1. Rb2GeClBr5 in I4mm, biaxially strained by +2.4% in the (001) plane, cell otherwise fixed: DSH theoretical band gap 3.82 eV
2. Ba4Co in Pm-3m: WC density of states within about 0.2 eV of the Fermi level 1.563 states/eV per atom
3. InYOTe2 in P4/nmm: r2SCAN density of states within about 0.2 eV of the Fermi level 0.374 states/eV per atom, shear modulus (Hill average) 17.27 GPa, Young's modulus (Hill average) 45.11 GPa, elastic constant C11 88.23 GPa, elastic constant C12 67.40 GPa, elastic constant C13 15.48 GPa
4. CrB-type niobium monoboride, (001) in-plane biaxial strain of +2.25%: PBEsol density of states within about 0.2 eV of the Fermi level 0.264 states/eV per atom, mean Fermi velocity 5.633 10⁵ m/s, energy relative to the unstrained cell 19.41 meV/atom, mean in-plane stress, positive in tension 11.99 GPa
5. C4H8N2S2 in C2/c: M06-SX theoretical smallest direct gap 5.529 eV
6. Fe4Co3 in I4/mmm, at 4 GPa: PBEsol change in volume -1.767 %
7. C4H12F4O2Se2Sn2 in P-1, at 8 GPa: r2SCAN+D3(BJ) (remark: doubtful: two programs disagree under rVV10) shortest distance from F to its first shell of neighbours 2.024 Å
8. TiSOCl6 in P-1, at a pressure of 2 GPa: r2SCAN+D3(BJ) volume 21.7 Å³ per atom
9. Bi2Te3-type indium(III) telluride in R-3m, at a pressure of 0.5 GPa: HISS+SOC theoretical band gap 0.00 eV; vs experiment: In2Te3 (ZnS type, F-43m) at ambient pressure: band gap 1.02 eV (298 K)
10. C5H11NO2 in P2_1/c, at a pressure of 4 GPa: rVV10 (remark: doubtful: two programs disagree under rVV10) electron effective mass 4.14 electron masses
11. Cd5S2Se3 in I4/mmm: HSE06 theoretical smallest direct gap 1.466 eV
12. HfIn2CdO6 in P-6m2: r2SCAN density 7.390 g/cm³, mean distance to the nearest neighbour 2.071 Å, lattice constant a 3.540 Å, lattice constant c 12.77 Å, mean distance from the In site to its 6 nearest neighbours 2.280 Å
13. MnTi4Se8 in C2/m: SOGGA density of states within about 0.4 eV of the Fermi level 0.508 states/eV per atom, spin polarisation near the Fermi level -7.35 %, largest spin moment on one atom 3.332 μB
14. hexagonal gadolinium oxide in P-3m1, (11-20) in-plane biaxial strain of +1.6%: PBEsol hole mass (harmonic mean over directions) 1.012 m_e, largest spin moment on one atom 6.779 μB, energy relative to the unstrained cell 3.751 meV/atom, mean in-plane stress, positive in tension 2.914 GPa
15. CuK5O2Te in P4/mmm: r2SCAN shear modulus (Hill average) 11.54 GPa, Young's modulus (Hill average) 30.06 GPa, elastic constant C11 46.64 GPa, elastic constant C12 9.60 GPa, elastic constant C13 16.42 GPa
16. SnGe4Si7 in Cm, (010) in-plane biaxial strain of -1%: r2SCAN volume 21.7 Å³ per atom
17. SnMo2S8 in C2/m: r2SCAN+rVV10 volume 21.6 Å³ per atom
18. petzite (AuAg3Te2): PBEsol volume 22.3 Å³ per atom; vs experiment: volume 23.30 Å³/atom (diffraction)
19. LiAlSiGeO6 in P2, +1% biaxial strain in the (010) plane: HSE06 electron effective mass 0.51 electron masses
20. hexagonal SnMn3 in P6_3/mmc, at a pressure of 2 GPa: HSE06 density of states within about 0.2 eV of the Fermi level 0.478 states/eV per atom, spin polarisation near the Fermi level -59.20 %, largest spin moment on one atom 4.271 μB; vs experiment: SnMn3 (hexagonal, AB-stacked breathing kagome, P63/mmc) at ambient pressure: ordered moment 3 μB (for Mn, neutron diffraction)
21. ScGa2B2N5 in R3m, same cell size and shape as Ga2AlB2N5: r2SCAN median energy of the optical transitions 8.742 eV
22. SrMg2Ag4 in I4/mmm, +1% uniaxial strain along [110]: r2SCAN theoretical band gap 0.00 eV
23. GeSi5 in P3m1, uniaxially strained by -2.4% along [11-20]: r2SCAN energy relative to the unstrained cell 6.897 meV/atom, uniaxial stress, positive in tension -4.506 GPa
24. ScTlCs2Cl6 in P4/mmm: PBEsol formation energy -1.77 eV per atom
25. WLa4As2Te in P2/m: HSE06 (remark: doubtful: the run may have ended in a false, metastable or unconverged electronic or spin state) density of states within about 0.2 eV of the Fermi level 0.643 states/eV per atom
26. Au2KAsO4 in I222: PBEsol formation energy -0.82 eV per atom
27. Ag2SiTe3 in Imm2, uniaxially strained by -1.5% along [100]: PET-MAD-S 1.6 (machine-learned potential) energy relative to the unstrained cell 0.815 meV/atom, uniaxial stress, positive in tension -0.499 GPa
28. WCs2O3 in P-62c: r2SCAN shear modulus (Hill average) 5.91 GPa, Young's modulus (Hill average) 16.26 GPa, Poisson's ratio (Hill average) 0.375, longitudinal speed of sound in a polycrystal 2.487 km/s, transverse speed of sound in a polycrystal 1.112 km/s
29. W2Cr5 in I4/mmm: PBEsol formation energy 0.10 eV per atom
30. wurtzite zinc telluride in P6_3mc, biaxially strained by +3% in the (11-20) plane, cell otherwise fixed: CHGNet 0.3.0 (machine-learned potential) energy relative to the unstrained cell 14.40 meV/atom, mean in-plane stress, positive in tension 2.542 GPa
31. TiPt6Sn in P4/mmm: r2SCAN bulk modulus 234 GPa
32. In4Al3N2As5 in R3m: PBEsol formation energy -0.12 eV per atom